Simulation summary

monoclinic GaTe / LAK / lattice constant a: 18.285 Å / unit cell dimension b: 4.183 Å / c: 10.956 Å / interaxial angle β: 106.08 ° [measured: a = 17.404, b = 4.077, c = 10.456 Å (on the paper's own axes)]
KBaB5O9 (P21/c) / DFT-HSE06 / cell volume per atom: 13 A^3/atom [measured: volume 12.29 Å³/atom (296 K, diffraction)]
spinel CuV₂S₄ / AM05 / local spin moment on Cu: 0.00 μB / local spin moment on V: 0.86 μB
zircon-type GdVO₄ / LAK / lattice constant a: 7.255 Å / c: 6.406 Å [measured: a = 7.211, c = 6.35 Å (zircon type, X-ray diffraction)]
sulvanite Cu3VS4 (P-43m) / B3LYP / computed smallest direct band-gap energy E_g,dir: 2.66 eV
Tl6SeI4 (P4/mnc), on the r2SCAN+rVV10 structure / B3LYP (remark: it relaxed far from the starting structure) / computed smallest direct band-gap energy E_g,dir: 2.39 eV [measured: band gap 1.86 eV (tetragonal, direct)]
LaNiC₂ (Amm2) / LAK / longitudinal sound speed: 6.01 km s⁻¹ / S-wave velocity V_S: 3.50 km s⁻¹ / Debye temperature: 471 K [measured: Debye temperature 450 K (orthorhombic Amm2, ceramic, calorimetric, specific heat)]
half-Heusler LiCdP / DFT-HSE06 / cell volume per atom: 19 A^3/atom
beryllonite (NaBePO₄) (P2₁/c) / r2SCAN+D3 / clamped-ion dielectric permittivity ε(∞): 2.45
K₂Mo₃O₁₀ (C2/c) / DFT-PBEsol / cell volume per atom: 16 A^3/atom [measured: volume 16.02 Å³/atom (diffraction)]
delta-Ni₂Si / rVV10 / isotropic shear modulus: 59.3 GPa / polycrystalline Young's modulus E: 161 GPa / orientation-averaged Poisson's ratio: 0.357 / single-crystal elastic constant C11: 208 GPa / single-crystal elastic constant C12: 148 GPa / single-crystal elastic constant C13: 142 GPa [measured: Young's modulus 160.88 GPa]
AlB2-type ScB2 (P6/mmm) / optB86b-vdW / single-crystal elastic constant C33: 379 GPa / single-crystal elastic constant C44: 188 GPa / single-crystal elastic constant C66: 225 GPa
α-Sr3(PO4)2 (R-3m) / r2SCAN+D4 / single-crystal elastic constant C33: 211 GPa / single-crystal elastic constant C44: 49.9 GPa / single-crystal elastic constant C66: 48.8 GPa
Mn₂O₃ (Pbca) / vdW-DF-cx / ΔH_f: -1.7 eV/atom [measured: formation enthalpy -958 kJ/mol (orthorhombic)]
szomolnokite (FeSO₄·H₂O) / MS2 (remark: in its own antiferromagnetic order) / net magnetization: 0.0 μB per atom
A15 Cr₃Ga (Pm3̄n) / rev-vdW-DF2 / cell volume per atom: 12 A^3/atom [measured: volume 12.58 Å³/atom (diffraction)]
Sr₂ZnSn₂OS₆ (P4̄2₁m) / AM05 / cell volume per atom: 25 A^3/atom
olivine-type LiNiPO₄ / DFT-PBE / lattice constant a: 10.113 Å / unit cell dimension b: 5.920 Å / c: 4.722 Å [measured: a = 10.033, b = 5.857, c = 4.679 Å (powder X-ray diffraction, on the paper's own axes)]
AgSbO3 (Fd-3m) / LAK / computed bandgap: 1.0 eV [measured: band gap 2.3 eV (powder, spectroscopic ellipsometry)]
C14 TaMn₂ / rev-vdW-DF2 (remark: in its own antiferromagnetic order) / net magnetization: 0.0 μB per atom
Cu2ZnGeSe4 (I-4) / r2SCANh / computed bandgap: 1.0 eV [measured: band gap 1.38 eV (powder, diffuse reflectance)]
AlN (F-43m) / r2SCAN+D4 / ω_TO(Γ): 671 1/cm [measured: zone-centre TO phonon 655 cm⁻¹ (zincblende)]
wurtzite MgTe (P63mc) / PET-MAD (a learned potential that was trained on r2SCAN), at its own relaxed structure and not DFT's / cell volume per atom: 34 A^3/atom [measured: volume 33.00 Å³/atom (diffraction)]
TmPO₄ (I4₁/amd) / revPBE+D3 (remark: the highest polar mode's) / ω_TO(Γ): 1035 1/cm
KGaSnSe₄ (I222) / r2SCAN+rVV10 / energy of cohesion: 3.43 eV/atom
B11 TiAu (P4/nmm) / r2SCAN+D3 / lattice constant a: 3.305 Å / c: 6.049 Å [measured: a = 3.33 Å (TiCu type (B11), room-temperature phase)]
tetragonal FeTe (P4/nmm) / vdW-DF3-opt2 / local spin moment on Fe: 2.03 μB [measured: ordered moment 2.3 μB (for Fe, approximate)]
SrCu₂O₂ (I4₁/amd) / PBE0 / lattice constant a: 5.494 Å / c: 9.795 Å [measured: a = 5.48 Å (single crystal, X-ray diffraction)]
Cs2In2(Te4O10)(TeO3)2 (P-1), on the r2SCAN structure / HISS / computed bandgap: 4.9 eV
NaYbS2 (R-3m) / r2SCAN+D4 (remark: in its own antiferromagnetic order) / net magnetization: 0.0 μB per atom [measured: saturation moment per atom 0.4 μB (in a saturating field, in the basal plane, high-field magnetization)]
TiBr₂ (P3̄m1) / SCAN / local spin moment on Ti: 1.55 μB
Ca2Ta2O7 (C2), on the r2SCAN+D4 structure / DFT-r2SCAN (remark: of the electrons alone, at long wavelengths) / optical index n: 2.07 / Δn: 0.0117